Task: estimate the GGA-PBEsol result for Al3PAsSb (space group P3m1).
Answer: orientationally averaged effective hole mass (harmonic average) 0.246 m_0, G$_H$ 36.39 GPa, Young's modulus (Voigt–Reuss–Hill average) 92.60 GPa, elastic constant C$_{11}$ 122.3 GPa and elastic constant C$_{12}$ 42.44 GPa

Task: estimate the MACE-MPA-0 (machine-learned potential) result for PtNiSi2 (space group Pm).
Answer: volume 13.8 A^3/atom

Task: estimate the PBE+U result for CaCo$_3$Ir$_4$O$_{12}$ (space group Im$\bar{3}$, No. 204).
Answer: volume 10.9 A^3/atom

Q: What does LDA give for Tl$_2$GeCl$_3$I$_3$ (space group R3m, No. 160) ((0001) biaxial strain, ε = +3%)?
A: The theoretical VBM–CBM gap is 0.00 eV.

Task: estimate the PBE+D3(BJ) result for NbW3S5Se3 (space group Pm) (+1.5% biaxial strain in the (001) plane).
Answer: lattice parameter a 5.684 angstrom, unit cell dimension b 3.283 angstrom, c 12.24 angstrom, mass per unit volume 7.577 g/cm³, average nearest-neighbor distance 2.457 angstrom and distance from niobium to the closest atom in its first coordination shell 2.447 angstrom

Task: estimate the LDA result for ZnHgTe2 (space group R3m) (+2% biaxial strain in the (0001) plane) (remark: without LO-TO splitting).
Answer: maximum zone-center phonon frequency (no LO-TO splitting) 182 cm⁻¹

Task: estimate the GGA-PBE result for Fe$_3$S$_4$ (space group Fd$\bar{3}$m, No. 227).
Answer: formation energy per atom -0.38 eV per atom

Task: estimate the HSEsol result for Sn$_5$Ge$_3$Si$_4$ (space group P3m1, No. 156) (uniaxial strain ∥ [1$\bar{1}$00]: -3%) (remark: doubtful: it includes the strain energy of another functional's geometry).
Answer: strain-induced change in total energy 8.418 meV/atom

Task: estimate the r²SCAN result for Ba$_2$TiSnO$_6$ (space group P4/mmm, No. 123) ((001) biaxial strain, ε = +1%).
Answer: strain-induced change in total energy 2.422 meV/atom and average of the two in-plane principal stresses (tension taken as positive) 3.170 GPa

Q: What does GFN1-xTB (tight binding) give for wurtzite BAs?
A: The theoretical minimum direct energy gap is 2.583 eV.
In experiments on BAs (zinc blende, F-43m), the smallest direct gap is 4.12 eV (300 K, spectroscopic ellipsometry).

Q: What does r²SCAN give for Co2Ni3Si10 (space group I4/mmm) (-1.5% biaxial strain in the (001) plane)?
A: The density of states within about 0.4 eV of the Fermi energy is 0.168 states/eV per atom, the strain-induced change in total energy is 4.464 meV/atom and the average of the two in-plane principal stresses (tension taken as positive) is -3.805 GPa.

Q: What does RPBE give for HCrO$_2$ (space group Pm, No. 6)?
A: The largest atomic spin magnetic moment is 2.734 μB.

Q: What does PBE+D3(BJ) give for Ti$_3$MoS$_8$ (space group P$\bar{6}$m2, No. 187) (remark: doubtful)?
A: The density of states within about 0.4 eV of the Fermi energy is 0.270 states/eV per atom.

Q: What does GGA-PBEsol give for Hf$_2$ZrMoN$_4$ (space group P4mm, No. 99)?
A: The volume is 11.1 A^3/atom.

Task: estimate the PBE+U result for Ca$_4$AuMnO$_6$ (space group Cmcm, No. 63).
Answer: lattice parameter a 12.24 angstrom, unit cell dimension b 5.267 angstrom and c 10.59 angstrom

Task: estimate the HSE result for beta-MnO2 (space group P42/mnm) (-1.5% biaxial strain in the (001) plane).
Answer: largest atomic spin magnetic moment 2.503 μB
When unstrained MnO2 (P42/mnm) is measured, the ordered moment is 2.34 μB (for Mn).

Task: estimate the PBE+D3 result for RbGa$_3$ (space group I$\bar{4}$m2, No. 119) ((100) biaxial strain, ε = +2.4%) (remark: doubtful: the gap is so narrow that the bands may be crossed or inverted).
Answer: theoretical VBM–CBM gap 0.09 eV

Task: estimate the GGA-PBE result for TaNbCo$_4$ (space group P$\bar{6}$m2, No. 187) ((0001) biaxial strain, ε = +1.2%).
Answer: net magnetic moment μ 0.29 μ_B/atom

Q: What does PBE+U give for V4Ni3AgO12 (space group C2/m)?
A: The formation energy per atom is -1.82 eV per atom.

Q: What does GGA-PBEsol give for Fe$_2$Pt$_3$Ni$_3$ (space group Pmmm, No. 47)?
A: The volume is 12.6 A^3/atom.

Q: What does GGA-PBE give for Cu$_2$Co$_2$AsSb (space group P4mm, No. 99)?
A: The formation energy per atom is -0.04 eV per atom.

Task: estimate the RPBE result for Sc3AlO6 (space group R3).
Answer: m$_e$* 2.65 m_0

Q: What does r²SCAN give for HfZrTi$_2$O$_8$ (space group Pmmm, No. 47)?
A: The orientationally averaged effective hole mass (harmonic average) is 2.295 m_0.

Task: estimate the PBE0 result for BaSnTi$_2$O$_6$ (space group P4/mmm, No. 123).
Answer: theoretical minimum direct energy gap 3.288 eV